Calculated properties

According to r²SCAN, a Pb substitutional on Rh (PbRh) in rhombohedral YRhF6 [R-3] (1-in-4 replacement) has a cell parameter a of 5.313 Å, a lattice constant c of 15.02 Å, an average distance from the dopant site to its 6 nearest neighbors of 2.220 Å and a volumetric strain based on volume per atom of 4.449 %. According to PBEsol, triclinic SnGeSi14 [P1] has a cell parameter a of 3.893 Å, a unit-cell parameter b of 3.896 Å and a lattice constant c of 25.62 Å. According to r²SCAN, Sb substituting for Sn (6-fold site) in CaSn2O4 [Imma] (1 in 8) has a cell parameter a of 6.253 Å, a unit-cell parameter b of 7.586 Å, a lattice constant c of 9.130 Å, an average distance from the dopant site to its 6 nearest neighbors of 2.093 Å and a volumetric strain based on volume per atom of 0.593 %. According to r2SCAN+D3(BJ), trigonal Bi5SbS4Te5 [P3m1] has a cell parameter a of 4.211 Å and a lattice constant c of 29.69 Å. According to r²SCAN, a Sb substitutional on Se (Sb(Se)) (3-fold site) in monoclinic V2Se3 [P21/m] (1-in-18 replacement) has a cell parameter a of 6.428 Å, a unit-cell parameter b of 3.361 Å, a lattice constant c of 8.904 Å, an average distance from the dopant site to its 3 nearest neighbors of 2.656 Å and a volumetric strain based on volume per atom of 0.677 %. According to PBEsol, a slab model of the (11-20) surface of LaCrAs2 (slab thickness of about 8 Å, surface indexed in the ordered cell) has a cell parameter a of 6.414 Å, a unit-cell parameter b of 6.954 Å, an average nearest-neighbor distance of 2.589 Å and a vertical height h between the lowest and highest atoms of 6.151 Å. At the r²SCAN level, tetragonal V3Sn [P4/mmm] shows a cell parameter a of 4.138 Å and a lattice constant c of 3.517 Å. At the HSE06 level, monoclinic barium carbonate shows a cell parameter a of 4.563 Å, a unit-cell parameter b of 5.292 Å and a lattice constant c of 7.005 Å. According to r²SCAN, a Ga substitutional on Si (GaSi) in tetragonal La2Ni2GeSi [P4mm] (1-in-4 replacement) has a cell parameter a of 4.221 Å, a lattice constant c of 6.977 Å, an average distance from the dopant site to its 4 nearest neighbors of 2.495 Å and a volumetric strain based on volume per atom of 0.832 %. At the r²SCAN level, In substituting for Ti in B11 TiAu [P4/nmm] (1 in 16) shows a cell parameter a of 3.339 Å, a lattice constant c of 6.095 Å, an average distance from the dopant site to its 14 nearest neighbors of 3.028 Å and a volumetric strain based on volume per atom of 0.944 %. According to HSE06, trigonal MnPbTeO6 [P312] (remark: not the ground state) has a cell parameter a of 5.083 Å and a lattice constant c of 5.479 Å. In experiments on it, a = 5.101, c = 5.396 Å (300 K, neutron powder diffraction). At the PBEsol level, a Sm substitutional on Y (SmY) (site 3 of 3) in monoclinic LaY5Sb6 [C2/m] (1-in-15 replacement) shows a cell parameter a of 7.576 Å, a unit-cell parameter b of 13.13 Å, a lattice constant c of 7.575 Å, an average distance from the dopant site to its 6 nearest neighbors of 3.116 Å and a volumetric strain based on volume per atom of 0.565 %.